DFT results

trigonal PtBi<sub>2</sub> intermetallic [P-3m1] was studied in r²SCAN+rVV10, where its magnetic moment equals 0.00 μB per atom.

Within HSEsol, MgAl2Se4 [I-4] is found to have a magnetic moment of 0.00 μB per atom.

ZrTaCH [P-3m1] was studied in PBE, where its magnetic moment equals 0.00 μB per atom.

orthorhombic potassium silver vanadium selenide K<sub>2</sub>AgVSe<sub>4</sub> [Fddd] was studied in r²SCAN+rVV10, where its magnetic moment equals 0.00 μB per atom.

trigonal Hg<sub>3</sub>CrSe<sub>2</sub>F<sub>6</sub> [P-3m1] was studied in r²SCAN+U+rVV10 (remark: the magnetic order is undecided), where its magnetic moment equals 0.17 μB per atom.

trigonal LiZr<sub>2</sub>P<sub>2</sub>N [P-3m1] was studied in r2SCAN, where its magnetic moment equals 0.00 μB per atom.

orthorhombic molybdenum oxide Mo<sub>2</sub>O<sub>3</sub> [Pbcn] was studied in r²SCAN+U, where its magnetic moment equals 0.00 μB per atom.

Within r2SCAN, monoclinic silver gold chloride AgAuCl<sub>4</sub> [C2/c] is found to have a magnetic moment of 0.00 μB per atom.

rhombohedral MnNi<sub>3</sub>CuIn intermetallic [R3m] was studied in r2SCAN, where its magnetic moment equals 0.85 μB per atom.

Within PBE, monoclinic YAlB<sub>2</sub>O<sub>6</sub> [C2/c] is found to have a magnetic moment of 0.00 μB per atom.

PaUV [P63/mmc] was studied in PBE, where its magnetic moment equals 0.00 μB per atom.

Within PBE, monoclinic calcium molybdenum fluoride CaMoF<sub>5</sub> [C2/c] is found to have a magnetic moment of 0.00 μB per atom.

Within r²SCAN+rVV10, Li2SnSiS4 [I-42m] is found to have a magnetic moment of 0.00 μB per atom.

rhombohedral NH<sub>4</sub>SiCl<sub>3</sub> [R3c] was studied in r²SCAN+D4, where its magnetic moment equals 0.00 μB per atom.

Within r2SCAN, NaYbLuF6 [P3] is found to have a magnetic moment of 0.00 μB per atom.

Within HSE06, trigonal nickel palladium chloride Ni<sub>2</sub>PdCl<sub>6</sub> [P-3m1] is found to have a magnetic moment of 0.22 μB per atom.

tetragonal cesium barium magnesium phosphide Cs<sub>4</sub>Ba<sub>3</sub>Mg<sub>10</sub>P<sub>10</sub> [I4/mmm] was studied in r2SCAN, where its magnetic moment equals 0.00 μB per atom.

orthorhombic calcium rhodium phosphide CaRh<sub>4</sub>P<sub>2</sub> [Cmmm] was studied in r²SCAN+rVV10, where its magnetic moment equals 0.00 μB per atom.

Within r²SCAN+D4, monoclinic N<sub>2</sub>S<sub>3</sub>O<sub>2</sub> [C2/c] is found to have a magnetic moment of 0.00 μB per atom.

MgGeP2 [P41212] was studied in r2SCAN, where its magnetic moment equals 0.00 μB per atom.

Within r2SCAN, orthorhombic YFeGeSi [Cmcm] is found to have a magnetic moment of 0.00 μB per atom.

Within r2SCAN, tetragonal calcium lanthanum fluoride CaLaF<sub>5</sub> [I4<sub>1</sub>md] is found to have a magnetic moment of 0.00 μB per atom.

Pb2ZrTiO6 [I4mm] was studied in r²SCANh, where its magnetic moment equals 0.00 μB per atom.

Within r²SCAN+rVV10, nickeline (NiAs) [P63/mmc] is found to have a magnetic moment of 0.00 μB per atom.

Sr2CrReO6 [I4/m] was studied in r²SCAN+rVV10, where its magnetic moment equals 0.10 μB per atom. In experiments on it, the saturation moment per atom is 0.086 μB (double perovskite, 4.2 K, at 5 T, 76.7% B-site order).

orthorhombic cesium lead iodide CsPbI<sub>3</sub> [Fddd] was studied in r²SCAN+rVV10, where its magnetic moment equals 0.00 μB per atom.

monoclinic calcium lutetium telluride CaLu<sub>2</sub>Te<sub>4</sub> [C2/m] was studied in r²SCAN+rVV10, where its magnetic moment equals 0.00 μB per atom.

alpha-KLuW<sub>2</sub>O<sub>8</sub> was studied in r2SCAN, where its magnetic moment equals 0.00 μB per atom.

cubic PdCd<sub>4</sub> intermetallic [Im-3m] was studied in r2SCAN, where its magnetic moment equals 0.00 μB per atom.

orthorhombic MnPtGa intermetallic [Ima2] was studied in r2SCAN, where its magnetic moment equals 1.34 μB per atom. In experiments on MnPtGa (P63/mmc), the saturation moment per atom is 1.1 μB (single crystal, 2 K, SQUID-VSM magnetometry).

NaSbS2 [Cc] was studied in r²SCAN+rVV10, where its magnetic moment equals 0.00 μB per atom.

tetragonal cerium hafnium oxide CeHf<sub>2</sub>O<sub>6</sub> [P4<sub>2</sub>/mnm] was studied in PBE, where its magnetic moment equals 0.00 μB per atom.